Calculated properties

## Rb4OBrI (I4mm, No. 107)
HSE results
remark: doubtful: it includes the strain energy of another functional's geometry
formation energy: -1.44 eV per atom

## Y2GaSi2 (P4/mbm, No. 127)
optPBE-vdW results
formation energy: -0.68 eV per atom

## Rb2AsCl5 (I4mm, No. 107)
vdW-DF-cx results
formation energy: -1.51 eV per atom

## Mg2Sc2S2Se3 (P-3m1)
PET-OMat-S+D3(BJ) (machine-learned potential) results
formation energy: -1.43 eV per atom

## ordered Bi2Se0.5S1.5Te (Pm, No. 6)
r2SCAN+D3(BJ) results
formation energy: -0.35 eV per atom

## Pt5Tl (Cmmm, No. 65)
GAM results
formation energy: -0.02 eV per atom

## La4AsTe3 (Cmmm, No. 65)
PET-OMAD-S (machine-learned potential) results
formation energy: -1.45 eV per atom

## KMgTlF4 (I4mm)
rSCAN results
remark: doubtful: it includes the strain energy of another functional's geometry
formation energy: -3.06 eV per atom

## L21 MnCo2Al
vdW-DF-C09 results
formation energy: -0.35 eV per atom
measured: MnCo2Al (alloy, Pm-3m): formation enthalpy -110.4 kJ/mol (298 K, high-temperature direct synthesis calorimetry)

## TiAuAl (P-62m, No. 189)
r²SCAN results
formation energy: -0.49 eV per atom

## WVS3Se (P3m1, No. 156)
r2SCAN+rVV10 results
formation energy: -0.96 eV per atom

## BaY (P-6m2, No. 187)
LDA results
formation energy: 0.25 eV per atom

## BaCaMg (P4/nmm, No. 129)
r2SCAN+SOC results
formation energy: -0.04 eV per atom

## Cd6Te5Se (Cm, No. 8)
HSE results
formation energy: -0.62 eV per atom

## Ca2RhPt3 (R-3m, No. 166)
rev-vdW-DF2 results
formation energy: -0.86 eV per atom

## KInH2 (Cmcm, No. 63)
HSE results
formation energy: -0.17 eV per atom